DFT results

| Formula | Space group | System | Method | Result | lab value |
|---|---|---|---|---|---|
| ZnMn2Cl6 | P42/mnm | - | r2SCAN+U | ΔE_f -1.50 eV atom⁻¹ | - |
| HgIBr | Pca21 | - | r2SCAN+D4 | magnitude of the lattice energy 77.6 kJ mol⁻¹ | - |
| orthorhombic KSbAsCl7 | Ima2, #46 | - | r2SCAN+rVV10 | calculated density 2.67 g cm⁻³; cohesive energy (E_coh) 2.84 eV atom⁻¹ | - |
| tetragonal RuVAsO6 | P42nm, #102 | - | DFT-r2SCAN | calculated density 6.04 g cm⁻³; cohesive energy (E_coh) 5.13 eV atom⁻¹; density of states at the Fermi energy 0.053 per eV per atom | - |
| sulvanite Cu3NbS4 | P-43m | - | DFT-HSE06 | calculated E_gap 2.61 eV | - |
| orthorhombic Ir4Cu2B3 | Amm2, #38 | - | DFT-PBE | volume 11.5 Å³/atom | - |
| tetragonal SrCaRh4As4 | P4/mmm, #123 | spin-restricted | DFT-r2SCAN | B_0 79 GPa | - |
| half-Heusler YNiSb | - | - | DFT-r2SCAN | volume 21.1 Å³/atom | volume 20.96 Å³/atom (diffraction) |
| tetragonal BaMg5Sb4 | I-4m2, #119 | - | r2SCAN+rVV10 | ΔE_f -0.69 eV atom⁻¹ | - |
| S2Br2 | Aea2 | - | diffusion Monte Carlo on cohesion (with LDA's fixed nodes) | atomisation energy per atom calculated with diffusion QMC 2.16 eV atom⁻¹ | - |
| orthorhombic Mo7O(P2O7)6 | Amm2, #38 | - | r2SCAN+U | ΔE_f -2.29 eV atom⁻¹ | - |
| rhombohedral Li2Ni3Te2O12 | R-3, #148 | - | DFT-r2SCAN | highest magnetic moment on any atom 1.64 μB; μ_0M_s 0.00 T; ferromagnetic stabilization energy relative to the lowest competing magnetic order -4 meV per magnetic atom | - |
| tetragonal DyAu8In | P4/m, #83 | - | DFT-PBE | volume 19.2 Å³/atom | - |
| hexagonal KLiBeF4 | P63, #173 | - | DFT-r2SCAN | calculated density 2.32 g cm⁻³; energy relative to competing phases -1 meV atom⁻¹; cohesive energy (E_coh) 4.72 eV atom⁻¹ | - |
| tetragonal Th3Ti2N6 | I4/mmm, #139 | - | DFT-r2SCAN | ΔE_f -1.82 eV atom⁻¹ | - |
| Ca2Os3B5 | C2 | - | DFT-r2SCAN | net magnetization 0.00 μ_B/atom | - |